Simulation summary

Formula; Space group; Case; Functional; Remark; Calculated E_gap [eV]; observed
C31H19N3; Cc, monoclinic; -1.5% biaxial strain in the (001) plane, other dimensions held; HSE06+D3(BJ); -; 3.1; -
SnO; P-62m; -; HSE06; -; 0.0; SnO (P4/nmm): band gap = 0.7 eV
BaHfSb2O8; C2/m, monoclinic; +0.75% biaxial strain in the (001) plane; HSE06; -; 4.3; -
Rb2MnCl6; Fm-3m, cubic; spins tetrahedral; HSE06; -; 2.3; -
AlAsO4; C2221; -; r2SCAN; -; 4.9; -
Sb6SeTe8; P3m1, trigonal; -; HSE06; -; 0.4; -
NiPtAgCuTi4; Pmm2, orthorhombic; -; PBEsol; -; 0.0; -
HfPd8; I4/mmm; -; HSE06; -; 0.0; -
MgAuSb; P63/mmc, hexagonal; -; LDA (VWN); -; 0.0; -
ordered Cs2Zn0.5Cd0.5SbH; Pm, monoclinic; -0.5% uniaxial strain along [001]; PBEsol0; -; 2.5; -
KLaHf2O6; P4/mmm, tetragonal; -; HSE06; -; 5.0; -
YMn3Ga9; C2/m, monoclinic; +1.5% uniaxial strain along [001]; PBEsol+DMFT; -; 0.0; -
B1 BaO; -; -; WC; -; 1.9; band gap = 4.0 eV (rocksalt)
Sn2Sb2Te3S2; Cm, monoclinic; -1.5% biaxial strain in the (100) plane; LAK; doubtful: the cell's symmetry or starting geometry may have kept it from a lower structure; 0.0; -
RbKCdO2; I4mm, tetragonal; +3% biaxial strain in the (001) plane; r2SCAN; -; 2.0; -
GaS; Fm-3m; -; HSE06; -; 0.0; GaS (P63/mmc): band gap = 2.5 eV